First-principles data

CsCl-type AgLa (Pm-3m), -1% biaxial strain in the (001) plane by GGA-PBE -> lowest optical phonon frequency at Γ (imaginary shown as negative) 94.07 cm-1
Ag2Sc2TeSe3 (Fmm2) by GGA-PBE -> ΔE_f -0.89 eV/atom
tetragonal VHfO4 (P-4m2) by TPSS -> maximum local spin moment 0.885 μB
rhombohedral ordered K0.8Na0.2Cl (R-3m), +2.4% biaxial strain parallel to (0001) by MACE-MPA-0 (machine-learned potential) -> strain energy 2.986 meV per atom, mean in-plane stress (negative in compression) 0.643 GPa
InBPSb (P3m1) by GGA-PBE (remark: doubtful: the gap is so narrow that the bands may be inverted) -> average electron effective mass 0.28 m_e
cubic In2Au (Fm-3m) by PBEsol+D3(BJ) -> computed E_gap 0.00 eV [measured: band gap = 0 eV (a metal, no gap)]
orthorhombic VZrN2 (Pmmn) by PET-OMat-S (machine-learned potential) -> bulk elastic modulus 244 GPa
monoclinic phosphorus pentachloride (P21/c) by optB88-vdW -> average electron effective mass 1.36 m_e
orthorhombic TiGa2InSb4 (Pmm2), fixed InGa2AlSb4 cell by GGA-PBEsol -> average nearest-neighbour interatomic distance 2.675 Å, mean Ti-site bond distance (CN = 4) 2.681 Å
rock salt cadmium(II) sulfide, starting from the halite prototype by GGA-PBEsol -> density 6.075 g cm⁻³, average nearest-neighbour interatomic distance 2.703 Å, lattice parameter along the a axis 5.406 Å, shortest Cd–X distance (X any atom) 2.703 Å [measured: a = 5.464 Å (powder); CdS (greenockite, P63mc): density = 4.8 g/cm³ (specific gravity of mineral)]
SnZnS2 (P-6m2) by rev-vdW-DF2 -> computed E_g (direct) 1.357 eV
Mn3FeNi12 (P4/mmm), +4.5% biaxial strain in the (001) plane, other dimensions held by MEAM (force field) -> strain energy 48.72 meV per atom, mean in-plane stress (negative in compression) 13.77 GPa
monoclinic Co2Fe (C2/m), +1.5% biaxial strain parallel to (001) by GGA-PBEsol -> cell volume per atom 10.8 Å3/atom
AlSb (F-43m) by r²SCAN -> cell volume per atom 29.4 Å3/atom [measured: volume = 28.86 Å³/atom (diffraction)]
Cd2MnZnTe4 (Cm) by GGA-PBEsol (remark: without LO-TO splitting) -> ω_max(Γ) 197 cm-1
tetragonal Rh2ThSi2 (I4/mmm), +1.2% biaxial strain parallel to (100) by GGA-PBEsol -> cell volume per atom 16.9 Å3/atom
VSe2, sheet, on the lattice of VS2 by LDA -> lowest optical phonon frequency at Γ (imaginary shown as negative) 148.5 cm-1
CaCu2VF8 (I-4) by PBE+U -> maximum local spin moment 1.930 μB
tetragonal TiCa2GeN4 (I-4), -2% biaxial strain parallel to (001) by GGA-PBEsol -> lattice parameter along the a axis 5.266 Å, c-axis lattice parameter 7.959 Å, density 3.862 g cm⁻³, average nearest-neighbour interatomic distance 2.002 Å, minimum first-shell distance around Ti 1.911 Å, longest Ti–neighbour distance in the first coordination sphere 1.911 Å
ZrReFe (Amm2) by GGA-PBE -> cell volume per atom 16.1 Å3/atom
rhombohedral VTi4CN4 (R3m) by GFN1-xTB (tight binding) (remark: without LO-TO splitting) -> ω_max(Γ) 563 cm-1
YAgSTe (Pmm2) by PBE0@PBE -> computed E_g (direct) 2.027 eV
tetragonal NbTaHfN3 (I4mm) by GGA-PBE -> average DOS within approximately ±0.2 eV of the Fermi level 0.344 states/eV per atom, direction-averaged Drude plasma frequency 8.147 eV, Drude ħω_p (ab-plane component) 9.610 eV, intraband plasma energy for polarisation parallel to the c axis 3.800 eV, orientation-averaged ρλ product 6.661 10⁻¹⁶ Ω m², bulk resistivity × MFP, basal plane 4.976 10⁻¹⁶ Ω m²
perovskite TiFeO3 (Pnma) by GGA-PBE (remark: doubtful: it includes the strain energy of another functional's geometry) -> relative energy vs. the R-3 polymorph 100.3 meV per atom
hexagonal ordered Al3Si0.5Ge0.5 (P-6m2) by GGA-PBE -> cell volume per atom 16.7 Å3/atom
monoclinic ordered Sn0.25Si0.75C (Cm) by r²SCAN -> mean Sn-site bond distance (CN = 2) 2.308 Å
wolframite-type ScTaO4 (P2/c) by r²SCAN -> computed E_g (direct) 4.673 eV
orthorhombic Pd4Pt2GeSi2 (Amm2), +0.8% axial strain in the [001] direction by GGA-PBE -> cell volume per atom 15.1 Å3/atom
orthorhombic Ti2NF2Br (Pmmm) by SevenNet-0 (machine-learned potential) -> cell volume per atom 14.5 Å3/atom
gallium(II) selenide, two-dimensional structure by GGA-PBEsol -> conduction band minimum below the vacuum level 3.74 eV
orthorhombic SnPbPt10Si2 (Pmmm), [100]–[010] shear strain: +3.6% by GGA-PBEsol -> average nearest-neighbour interatomic distance 2.527 Å, minimum first-shell distance around Pb 2.847 Å, longest Pb–neighbour distance in the first coordination sphere 2.951 Å
tetragonal In2NiCo (P4/mmm), -2.4% biaxial strain parallel to (001) by r²SCAN (remark: doubtful) -> strain energy 10.13 meV per atom, mean in-plane stress (negative in compression) -4.511 GPa